Simulation summary

PET-OMat-S (machine-learned potential) gives ordered PtGe0.5Si0.5 (Pmc21, orthorhombic) (remark: without LO-TO splitting) a highest zone-center phonon frequency of 370 cm⁻¹.
r2SCAN predicts that V (Im-3m, cubic) has a volume of 13.3 Å³ per atom. As measured, it has a volume of 13.72 Å³/atom (diffraction).
PBEsol predicts that wurtzite GaN (P63mc) (-2% uniaxial strain along [1-100]) has a mean transverse strain of 0.501 %.
MACE-MPA-0 (machine-learned potential) predicts that CoAuGa2Al2 (R-3m, rhombohedral) has an elastic constant C44 of 35.30 GPa.
PBE predicts that ordered In0.5Al0.5N (P3m1, trigonal) (+0.5% uniaxial strain along [0001]) has a mean transverse strain of -0.128 %.
HSE06 gives MnCl2 (C2/m, monoclinic) (+2.25% shear strain between [100] and [010]) a largest spin moment on one atom of 4.551 μB.
LDA gives CdSnO3 (Cm) (remark: doubtful: the gap is so narrow that the bands may be inverted) a hole mass (harmonic mean over directions) of 1.638 m_e.
PBEsol predicts that Ga2Al5As7 (C2) (+3% biaxial strain in the (100) plane, other dimensions held) has a mean distance to the nearest neighbour of 2.503 Å, a shortest distance from Ga to its first shell of neighbours of 2.509 Å and a longest distance from Ga to its first shell of neighbours of 2.527 Å.
revPBE+D3 predicts that ordered Sn0.5Si0.5O2 (P21/c, monoclinic) has a calculated band gap of 2.03 eV.
PBE predicts that LaLuAl2O6 (R32, rhombohedral) (+2% uniaxial strain along [0001]) has a calculated smallest direct gap of 4.955 eV.
LAK gives ordered InP0.5As0.5 (R3m, rhombohedral) (+3% uniaxial strain along [11-20], other dimensions held) a calculated smallest direct gap of 0.402 eV.
PBE gives MoRe3S4Te4 (R3m, rhombohedral) (-3% biaxial strain in the (0001) plane) a lattice constant a of 6.956 Å, a lattice constant c of 18.37 Å, a density of 8.371 g/cm³, a mean distance to the nearest neighbour of 2.491 Å, a shortest distance from S to its first shell of neighbours of 2.341 Å and a longest distance from S to its first shell of neighbours of 2.349 Å.
PBE gives Ni3Fe (C2/m, monoclinic) (+0.5% biaxial strain in the (001) plane) a density of states within about 0.2 eV of the Fermi level of 1.236 states/eV per atom, a mean Fermi velocity of 2.490 10⁵ m/s, a spin polarisation near the Fermi level of -73.68 %, a largest spin moment on one atom of 2.731 μB, an energy relative to the unstrained cell of 0.469 meV/atom and a mean in-plane stress, positive in tension of 1.404 GPa. In the lab, unstrained Ni3Fe (Cu3Au type, Pm-3m) shows an ordered moment of 2.99 μB (for Fe, ordered state).
PBEsol predicts that SnSrRu2O6 (Imm2, orthorhombic) has a density of states within about 0.2 eV of the Fermi level of 0.644 states/eV per atom, a spin polarisation near the Fermi level of -31.96 % and a largest spin moment on one atom of 0.741 μB.
PET-OMat-S (machine-learned potential) gives Pb4S3Se (Cmmm) a volume of 27.8 Å³ per atom.
PBEsol predicts that Al2NP (P3m1) (+2% biaxial strain in the (0001) plane) has a volume of 15.4 Å³ per atom.
PBE+SOC predicts that TiMoN2 (P-3m1, trigonal) (on the lattice of ZrMoN2) (remark: doubtful) has a density of states within about 0.2 eV of the Fermi level of 0.345 states/eV per atom.
PBE predicts that γ-CuCl has a mean electron effective mass of 0.22 electron masses. Experimentally, it has an electron mass of 0.5 m_e (quoted handbook value).
PET-OMAD-S (machine-learned potential) predicts that SiO2 (P6222) (-3% uniaxial strain along [1-100]) has a volume of 13.7 Å³ per atom. In experiments on unstrained SiO2 (P6222), the volume is 13.23 Å³/atom (diffraction).
PBEsol+D3(BJ) gives Mg2ZnO3 (P-3m1, trigonal) (remark: without LO-TO splitting) a highest zone-center phonon frequency of 628 cm⁻¹.
SevenNet-0 (machine-learned potential) predicts that LaAlSi (I41md) (+1.2% biaxial strain in the (001) plane) has a volume of 23.2 Å³ per atom.
PBEsol predicts that SrSnNbTiO6 (F-43m, cubic) (at 7.5 GPa) has a density of states within about 0.2 eV of the Fermi level of 0.251 states/eV per atom.
PBEsol gives chalcopyrite CdSiP2 a density of 4.020 g/cm³, a mean distance to the nearest neighbour of 2.325 Å, a lattice constant a of 5.644 Å, a lattice constant c of 10.50 Å and a mean distance from the P site to its 4 nearest neighbours of 2.396 Å. In the lab, CdSiP2 (I-42d) shows a density of 4 g/cm³ (chalcopyrite) and a = 5.678, c = 10.423 Å (tetragonal).
PBE predicts that Ba4PbHf5O15 (P4/mmm, tetragonal) has a volume of 14.7 Å³ per atom.
PBEsol predicts that Au4PbSiP2As2 (Amm2, orthorhombic) has a density of states within about 0.2 eV of the Fermi level of 0.356 states/eV per atom.
PBE gives La4Zr3O12 (R-3) (-1.6% biaxial strain in the (10-10) plane) an energy relative to the unstrained cell of 5.452 meV/atom and a mean in-plane stress, positive in tension of -3.737 GPa.
PBE predicts that TiSi2O6 (C2, monoclinic) (-0.75% biaxial strain in the (001) plane) has a longest distance from O to its first shell of neighbours of 1.817 Å and a strain normal to the (001) plane of 0.178 %.
PBEsol gives ordered NiGe0.25Si0.75 (R3, rhombohedral) (-0.5% biaxial strain in the (11-20) plane) a volume of 11.5 Å³ per atom.
PBE predicts that LiAg3O2 (R-3m) has a mean electron effective mass of 2.74 electron masses.
r2SCAN+D3(BJ) gives ordered In0.5Ga0.5Te (C2/m, monoclinic) (remark: doubtful) a mean Fermi velocity of 8.421 10⁵ m/s.
LDA predicts that ordered W0.25Mo0.75N (P-6m2, hexagonal) (+3% uniaxial strain along [1-100]) has a density of states within about 0.2 eV of the Fermi level of 0.373 states/eV per atom and a uniaxial stress, positive in tension of 15.96 GPa.
PBEsol predicts that W2Co (Fmmm, orthorhombic) (remark: doubtful) has a density of states within about 0.2 eV of the Fermi level of 0.543 states/eV per atom.